First-principles data

[PET-OMat-S (machine-learned potential)] beta-Co2As2O7 (C2/m): mean atomic volume = 12.3 Å3/atom [measured: Co2As2O7 (P-1): volume 11.81 Å³/atom (295 K, diffraction)]
[r2SCAN meta-GGA] La₃Zn₂ (I4/mmm): mean atomic volume = 28.6 Å3/atom
[MACE-MPA-0 (machine-learned potential)] YZnSbO (P4/nmm): mean atomic volume = 20.2 Å3/atom
[r2SCAN meta-GGA] Ba₂SrZn₂Ga₂ (R3̄m): mean atomic volume = 33.9 Å3/atom
[r2SCAN+rVV10] Ni₈N (Fm3̄m): mean atomic volume = 10.0 Å3/atom
[r2SCAN meta-GGA] Cs₂RbGaF₆ (Fm3̄m): mean atomic volume = 19.2 Å3/atom
[SevenNet-l3i5 (machine-learned potential)] ThOsSi₃ (I4mm): mean atomic volume = 18.1 Å3/atom
[PET-MAD-S 1.6 (machine-learned potential)] IrPdSi₂ (Pmc2₁): mean atomic volume = 14.5 Å3/atom
[GGA-PBEsol] ZnCPN (Fdd2): mean atomic volume = 17.9 Å3/atom
[r2SCAN meta-GGA] Sc8Te7Se5 (P1): mean atomic volume = 27.9 Å3/atom
[GGA-PBEsol] HfCoNiGa (F4̄3m): mean atomic volume = 13.3 Å3/atom
[PET-OMAD-S+D3(BJ) (machine-learned potential)] bismuth diselenide (C2/m): mean atomic volume = 24.9 Å3/atom
[r2SCAN meta-GGA] Cs₂PbBr₄ (C2/m): mean atomic volume = 40.4 Å3/atom
[HSE06 hybrid DFT] Ba₃AsClBr₂ (P4/mmm): mean atomic volume = 40.4 Å3/atom
[PET-OMat-S (machine-learned potential)] Nb₂VCr (C2) (remark: doubtful): mean atomic volume = 15.5 Å3/atom
[PET-OMat-S (machine-learned potential)] Sc4Co (I4/m): mean atomic volume = 21.0 Å3/atom
[r2SCAN meta-GGA] Y₄HfCN₄ (I4/m): mean atomic volume = 14.2 Å3/atom
[SevenNet-0 (machine-learned potential)] ordered BaSe₀.₅Te₀.₅ (Pmmn): mean atomic volume = 40.0 Å3/atom
[HISS] Sc₁₀Sb₃As₅Se₂ (Pm): mean atomic volume = 21.8 Å3/atom
[GGA-PBEsol] Sc2Mn3Zn2Cd2 (Fmm2): mean atomic volume = 15.3 Å3/atom
[r2SCAN meta-GGA] NbNiAs (Pnma): mean atomic volume = 14.1 Å3/atom
[GGA-PBEsol] dibarium silicide (Pnma): mean atomic volume = 36.2 Å3/atom
[r2SCAN meta-GGA] SrMgAu (Pnma): mean atomic volume = 26.3 Å3/atom
[r2SCAN meta-GGA] face-centered cubic thulium (remark: doubtful): mean atomic volume = 34.6 Å3/atom [measured: Tm (P63/mmc): volume 30.10 Å³/atom (diffraction)]
[r2SCAN+rVV10] Ti12CuNi3 (I4/mmm): mean atomic volume = 15.1 Å3/atom
[r2SCAN meta-GGA] BaCaZn (P4/nmm): mean atomic volume = 36.3 Å3/atom
[GGA-PBEsol] K₃Pb₂Cl₈ (P1̄): mean atomic volume = 37.4 Å3/atom
[PET-OMat-S (machine-learned potential)] Rh₅Co (P3̄m1): mean atomic volume = 13.6 Å3/atom
[r2SCAN-L] ordered InTe₀.₇₅S₀.₂₅ (Fmm2): mean atomic volume = 31.8 Å3/atom
[MEAM (force field)] CoPd₅ (Cmmm): mean atomic volume = 14.0 Å3/atom
[GGA-PBEsol] BaCaAu2 (Fm-3m): mean atomic volume = 26.8 Å3/atom
[r2SCAN meta-GGA] Pd5Au (P4/mmm): mean atomic volume = 15.3 Å3/atom